Calculated properties

HISS predicts that LaYMo₂N₆ (Amm2) (-0.75% biaxial strain parallel to (010)) has a computed smallest valence-to-conduction band gap at the same k-point of 2.271 eV.

DD-RSH-CAM+SOC predicts that ottemannite Sn2S3 (Pnma) (-0.5% biaxial strain in the (001) plane) has a computed smallest valence-to-conduction band gap at the same k-point of 1.426 eV.

rVV10 gives stannous bromide (C2/m) (uniaxial strain ε = -0.75% along [100]) a computed smallest valence-to-conduction band gap at the same k-point of 1.924 eV. As measured, unstrained SnBr2 (Pnma) has a band gap of 3.4 eV (powder, 300 K, diffuse reflectance).

HSE03 gives BeSnP₂ (I-42d) a computed smallest valence-to-conduction band gap at the same k-point of 1.602 eV.

HSE predicts that ScInAl₂N₄ (R3m) (+0.5% biaxial strain parallel to (0001)) has a computed smallest valence-to-conduction band gap at the same k-point of 3.730 eV.

r2SCAN+D3(BJ) gives Sr2YAgSe4 (P2/m) (at 4 GPa) a computed smallest valence-to-conduction band gap at the same k-point of 1.460 eV.

HSE gives PbZn₃SSe₃ (Pmm2) a computed smallest valence-to-conduction band gap at the same k-point of 2.183 eV.

r²SCAN predicts that CsKH2Br4 (I422) has a computed smallest valence-to-conduction band gap at the same k-point of 5.112 eV.

DSH predicts that Sr₂CdO₃ (Imm2) (+2.4% biaxial (001) strain at constant perpendicular cell length) has a computed smallest valence-to-conduction band gap at the same k-point of 4.080 eV.

HISS gives yttrium niobate (P2/c) (uniaxial strain ε = +1.2% along [100]) a computed smallest valence-to-conduction band gap at the same k-point of 6.293 eV, a strain-induced change in total energy of 1.433 meV atom⁻¹ and a uniaxial stress (+ tensile, − compressive) of 3.200 GPa. When unstrained YNbO4 (monoclinic fergusonite, C2/c) is measured, the band gap is 4.55 eV (powder, UV-vis diffuse reflectance).

HSE gives potassium aurate (Cmcm) a computed smallest valence-to-conduction band gap at the same k-point of 3.729 eV.

HSE gives rubidium chloride (P6₃/mmc) a computed smallest valence-to-conduction band gap at the same k-point of 5.790 eV. In the lab, RbCl (NaCl type, Fm-3m) shows a band gap of 8.2 eV.